Computed values

Calculations on IrPd2NiGe2 (P21/m) with PBE yield a density of states within about 0.4 eV of the Fermi level of 0.394 states/eV per atom.
Calculations on the (100) face of Zn5S2Se2Te (Imm2) (8.0 Å film) with PBEsol yield an ionization potential of 5.24 eV.
With LDA, we obtain for rocksalt SnSe (Fm-3m) a bulk modulus of 62 GPa. Experiment gives SnSe (GeS-type orthorhombic (Phase I), Pnma) a bulk modulus of 39.8 GPa (powder, 300 K, EOS fit to synchrotron XRD P-V data).
With PBE+D3(BJ), we obtain for the (11-20) face of InGaSb2 (P3m1) (6.7 Å film) a surface energy of 0.54 J/m².
With PET-OMAD-S (machine-learned potential), we obtain for Au2In3Sn (R3m) an elastic constant C44 of 12.51 GPa, a Poisson's ratio (Hill average) of 0.415, a longitudinal speed of sound in a polycrystal of 2.890 km/s, a transverse speed of sound in a polycrystal of 1.100 km/s and an elastic Debye temperature of 129.5 K.
Calculations on the (110) surface of LaIrP (I41md) (7.3 Å film) with PBEsol yield a work function of 3.51 eV.
With r2SCAN, we obtain for Ca2TiSnO6 (P4/mmm) a density of 4.640 g/cm³, a mean distance to the nearest neighbour of 2.112 Å, a lattice constant a of 5.570 Å, a lattice constant c of 3.954 Å and a mean distance from Ca to its 12 nearest neighbours of 2.789 Å.
Calculations on an Ag substitutional on Mg in MgCdTe2 (P-4m2) (1 in 8) with PBE (remark: doubtful: it includes the strain energy of another functional's geometry) yield a substitution energy of 2.65 eV.
Calculations on a Ga substitutional on In in Li2InAlS4 (I-4) (1 in 4) with PET-OMat-S+D3(BJ) (machine-learned potential) yield a substitution energy of -0.31 eV.
With r2SCAN, we obtain for the (111) face of L12 VPt3 (9.1 Å film) (remark: doubtful) a surface energy of 1.92 J/m².
With PBEsol, we obtain for the (001) face of Pd (3.9 Å film) a work function of 5.23 eV. Measurements on Pd (Fm-3m) find a work function of 5.12 eV (given as chemical potential of solid metal).
With PBEsol, we obtain for the (10-10) surface of LiGaS2 (P-3m1) (9.2 Å film) an ionization potential of 6.27 eV.
Calculations on ZrMoN2 (P-6m2) with PET-OMAD-S (machine-learned potential) yield a bulk modulus of 282 GPa.
Calculations on a P substitutional on S in cubic CdS (F-43m) (1 in 16) with PBE yield a lattice constant a of 5.938 Å, a mean distance from the doped site to its 4 nearest neighbours of 2.522 Å and a change in volume per atom of 0.033 %.
Calculations on a Be substitutional on Al in AlAs (1 in 16) with PBEsol yield a lattice constant a of 5.652 Å, a mean distance from the doped site to its 4 nearest neighbours of 2.279 Å and a change in volume per atom of -1.736 %.
With RPBE, we obtain for a sheet of Ta2Nb2TeSe7 (remark: doubtful) a work function of 4.72 eV.
Calculations on the (100) face of Mg2Cd2HgTeSe4 (C2) (9.7 Å film) with PBEsol yield an ionization potential of 5.86 eV.
With PBEsol, we obtain for the (100) face of NaInSeTe (C2/m) (8.0 Å film) an ionization potential of 5.79 eV.
With PET-OMat-S (machine-learned potential), we obtain for TiNbGe2 (Cmmm) a volume of 16.8 Å³ per atom.
Calculations on Ga4AlPN4 (Imm2) with PBEsol yield an energy of mixing from Ga4AlP5 and Ga4AlN5 in the Imm2 structure of 170.4 meV/atom.
Calculations on the (11-20) face of GeSi5 (P3m1) (5.8 Å film, hydrogen-capped) with PBEsol yield a surface energy relative to the bulk and H2 molecules of 0.191 J/m².
Calculations on Ba2GeSe2Te2 (P21/m) with RPBE (remark: doubtful: it includes the strain energy of another functional's geometry) yield a formation energy of -1.19 eV per atom.
Calculations on Cd2HgSeTe2 (P3m1) with r2SCAN yield a volume of 33.3 Å³ per atom.
With TPSS, we obtain for a neutral missing Si atom (4-fold site) in GeSi5N8 (R-3m) (28-atom cell, from the pure elements) (remark: doubtful: it includes the strain energy of another functional's geometry) a formation energy of 9.98 eV.
Calculations on Al5Sb4As (I-4) with MACE-MPA-0 (machine-learned potential) yield an elastic constant C44 of 33.91 GPa and a highest zone-centre vibration of the computed cell of 295.0 cm⁻¹.
With PBEsol, we obtain for FeCoP (Pnma) a lattice constant a of 5.597 Å, a lattice constant b of 3.482 Å, a lattice constant c of 6.446 Å, a density of 7.707 g/cm³, a mean distance to the nearest neighbour of 2.154 Å and a shortest distance between two atoms of 2.120 Å.
With LDA, we obtain for Cs2PbCdBrCl5 (Pmmm) (remark: doubtful: it includes the strain energy of another functional's geometry) an energy of mixing from Cs2PbCdBr6 and Cs2PbCdCl6 in the P4/mmm structure of -2.905 meV/atom.
Calculations on a sheet of AuBr (P42/ncm) (3 layers) with revTPSS yield an electron affinity of 3.53 eV.
With rev-vdW-DF2, we obtain for a Sb substitutional on Ti in TiMoS3Te (P3m1) (1 in 4) a substitution energy of 3.74 eV.
Calculations on CuAgBr2 (P-4m2) with PBEsol yield a calculated band gap of 0.28 eV.
With WC, we obtain for the (11-20) face of Al2PSb (R3m) (6.2 Å film) (remark: doubtful: it includes the strain energy of another functional's geometry) a surface energy of 0.74 J/m².
With PBE, we obtain for a neutral Ga vacancy (site 2 of 6) in Ga3As2Sb (P3m1) (36-atom cell) (remark: doubtful: the moment doesn't fit the electron count, so bands are partly filled on this k-mesh) a net spin moment of the cell of 0.778 μB and a largest spin moment on one atom of 0.092 μB.